Simulation summary

- Nb5Ru (C2/m): PET-OMAD-S (machine-learned potential) elastic Debye temperature 313.4 K
- monoclinic LaAlTe₂ (Pm, No. 6): DFT (PBEsol) elastic Debye temperature 258.5 K
- orthorhombic Ta₅V₅Ru₂ (Pmmm, No. 47), (1,1) superlattice: DFT (PBEsol) elastic Debye temperature 337.1 K
- LiCoIrSi (R-3m), 2 + 2 superlattice: DFT (PBEsol) elastic Debye temperature 504.8 K
- CuInSeS (Pmm2), 1 + 1 superlattice: PET-MAD-S 1.6 (machine-learned potential) elastic Debye temperature 244.4 K
- MoNi3Cu2Pd2 (Pmm2), 1 + 1 superlattice: PET-OMat-S (machine-learned potential) elastic Debye temperature 336.0 K
- TaTiCo2Pt2Al2 (Pmm2), 1 + 1 superlattice: MACE-MPA-0 (machine-learned potential) elastic Debye temperature 332.6 K
- ZrTaC2 (R-3m), 2 + 2 superlattice: DFT (PBEsol) elastic Debye temperature 644.2 K
- Ru4SiGe (Pmc21), 1 + 1 superlattice: MACE-MPA-0 (machine-learned potential) elastic Debye temperature 435.1 K
- tetragonal Fe₃Pd₂Pt₂Ni (I4mm, No. 107), (1,1) superlattice: EAM (force field) elastic Debye temperature 291.3 K
- MgZrCo2Ni2 (Imm2), 1 + 1 superlattice: DFT (PBEsol) elastic Debye temperature 471.4 K
- monoclinic Nb₄Se₃S₃ (Pm, No. 6), (1,1) superlattice: PET-MAD-S 1.6 (machine-learned potential) elastic Debye temperature 315.7 K
- trigonal SrCaAg₂AsP (P3m1, No. 156), (1,1) superlattice: PET-OMAD-S (machine-learned potential) elastic Debye temperature 288.7 K
- Li2TaNbO4 (P-3m1), 2 + 2 superlattice: DFT (PBEsol) elastic Debye temperature 594.8 K
- tetragonal Pd₂AlGa (P4/mmm, No. 123), (1,1) superlattice: DFT (PBEsol) elastic Debye temperature 289.8 K
- orthorhombic ZnSiSbAs (I2₁2₁2₁, No. 24), (1,1) superlattice: PET-OMat-S (machine-learned potential) elastic Debye temperature 303.4 K
- C54 TiSi2 (Fddd): DFT (PBEsol) elastic Debye temperature 734.8 K [measured: Debye temperature = 662 K (single crystal, calorimetric, T^3 term of the specific heat)]
- MgPb2SnSe2S2 (Cm), 1 + 1 superlattice: MACE-MPA-0 (machine-learned potential) elastic Debye temperature 208.1 K
- tetragonal ZrSnSi₂O₈ (I4̄, No. 82), (1,1) superlattice: MACE-MPA-0+D3(BJ) (machine-learned potential) elastic Debye temperature 607.0 K
- trigonal InGaP₂ (P3m1, No. 156), (2,2) superlattice: DFT (PBEsol) elastic Debye temperature 344.4 K
- cubic ZrTaV₄ (F4̄3m, No. 216), (1,1) superlattice: PET-MAD-S 1.6 (machine-learned potential) elastic Debye temperature 303.4 K
- tetragonal MnPd₂Pt₂Ni₃ (I4mm, No. 107), (1,1) superlattice: PET-OMat-S (machine-learned potential) elastic Debye temperature 326.9 K
- monoclinic VAgAu (Cm, No. 8), (1,1) superlattice: PET-OMAD-S (machine-learned potential) elastic Debye temperature 284.5 K
- monoclinic MgZn₃Hg₂TeSSe₄ (Cm, No. 8), (1,1) superlattice: PET-OMAD-S (machine-learned potential) elastic Debye temperature 197.5 K
- tetragonal La₂FeIrPd₂Sb₄ (P4mm, No. 99), (1,1) superlattice: MACE-MPA-0 (machine-learned potential) elastic Debye temperature 191.4 K
- Cs2TeSeS4 (P1): DFT (r2SCAN) elastic Debye temperature 127.5 K
- orthorhombic Pd₃Se (Cmcm, No. 63): PET-MAD-S 1.6 (machine-learned potential) elastic Debye temperature 235.7 K
- Co4NiPt (Pmn21), 2 + 2 superlattice: EAM (force field) elastic Debye temperature 331.4 K
- CrHfCN (I-4m2), 1 + 1 superlattice: SevenNet-l3i5 (machine-learned potential) elastic Debye temperature 488.6 K
- BaLiCuO2 (Imma), 1 + 1 superlattice: rigid-ion Morse (force field) (remark: doubtful: it relaxed to a cell whose proportions differ from the given one's by over 8%) elastic Debye temperature 265.0 K
- orthorhombic Mo₂SiGe₃ (Amm2, No. 38): DFT (r2SCAN) elastic Debye temperature 591.0 K
- orthorhombic CoNi₃Se₂S₂ (Cmm2, No. 35), (1,1) superlattice: PET-OMat-S (machine-learned potential) elastic Debye temperature 223.4 K